Computed values

formula  symmetry  case  method  remark  result  measured
monoclinic ordered In<sub>0.8</sub>Ga<sub>0.2</sub>As  P2<sub>1</sub>  -  the study of doping limits (r2SCAN, against HSE06's band edges)  -  n-type doping limit below the CBM -1.04 eV; p-type Fermi-level pinning energy above the valence-band maximum -0.68 eV  -
tetragonal ReAlSi  P4/nmm  (001) surface plane  RPBE  -  RPBE E<sub>ads</sub>(CO, molecular) -0.97 eV  -
trigonal KY<sub>2</sub>Zr<sub>3</sub>N<sub>6</sub>  P-3m1  -  r2SCAN+rVV10  -  formation enthalpy -1.8 eV/atom  -
orthorhombic PrAlO<sub>3</sub> (praseodymium orthoaluminate)  Pbcm  (111) surface plane  r2SCAN meta-GGA  4f levels left out  valence band maximum below the vacuum level 6.2 eV  -
triclinic Li<sub>7</sub>CuSi<sub>4</sub>O<sub>12</sub>  P1  -  r2SCAN meta-GGA  -  bulk elastic modulus 81 GPa  -
BiPS4  Ibca  -  r2SCAN+rVV10  -  V/N 24 Å³ per atom  volume 24.13 Å³/atom (diffraction)
tetragonal CdSn<sub>4</sub>Te<sub>5</sub>  I4/m  -  r2SCAN+rVV10  -  ω<sub>p</sub>,min over all directions 1.47 eV; free-carrier plasma frequency along the direction where it is highest 1.74 eV; plasma energy along the a direction 1.74 eV; ħω_p,b 1.74 eV; c-axis plasma frequency 1.47 eV; RMS Fermi velocity v<sub>F</sub>,rms 6.97 10⁵ m/s  -
LiRhAl2  Cmme  (001) surface  r2SCAN meta-GGA  -  WF 2.7 eV  -
rhombohedral Cu<sub>31</sub>Zn<sub>6</sub>Ga<sub>14</sub>  R3m  -  r2SCAN meta-GGA  -  formation enthalpy -0.1 eV/atom  -
Pt2Cu  C2/m  -  r2SCAN+rVV10  -  formation enthalpy -0.1 eV/atom  -
orthorhombic Y<sub>2</sub>HfS<sub>5</sub>  Pnma  neutral missing Hf atom  r2SCAN meta-GGA  -  change in net spin moment caused by a single vacancy 0.00 μB  -
orthorhombic TeO<sub>3</sub> (tellurium(VI) oxide)  Cmcm  start: r²SCAN  GW (G0W0 from r2SCAN)  -  calculated band gap E<sub>g</sub> 3.2 eV  TeO3 (R-3c): optical gap 3.1 eV (at an unstated temperature, by diffuse reflectance)
rhombohedral Bi<sub>3</sub>SbTe<sub>6</sub>  R-3m  -  r2SCAN+D4  -  crystallographic density D<sub>x</sub> 7.21 g/cm³; E<sub>compound</sub> − E<sub>competing</sub> phases -2 meV per atom  -
orthorhombic WFe<sub>39</sub>Co<sub>2</sub>Si<sub>12</sub>As<sub>4</sub>  Cmm2  -  r2SCAN meta-GGA  -  modulus of rigidity 47 GPa; modulus of elasticity in tension 128 GPa  -
rhombohedral V<sub>9</sub>Mn<sub>8</sub>Fe<sub>2</sub>  R3  (11-20) surface plane  r2SCAN meta-GGA  -  surface energy per unit area 2.5 J/m2  -
FeCo4Pt4  C2/m  -  r2SCAN meta-GGA  -  largest local moment 3.23 μB; magnetisation μ<sub>0M</sub> 1.19 T; modulus of the electron spin polarization P(E<sub>F</sub>) 46 %; ferromagnetic stabilization energy relative to the lowest competing magnetic order 26 meV per magnetic atom  -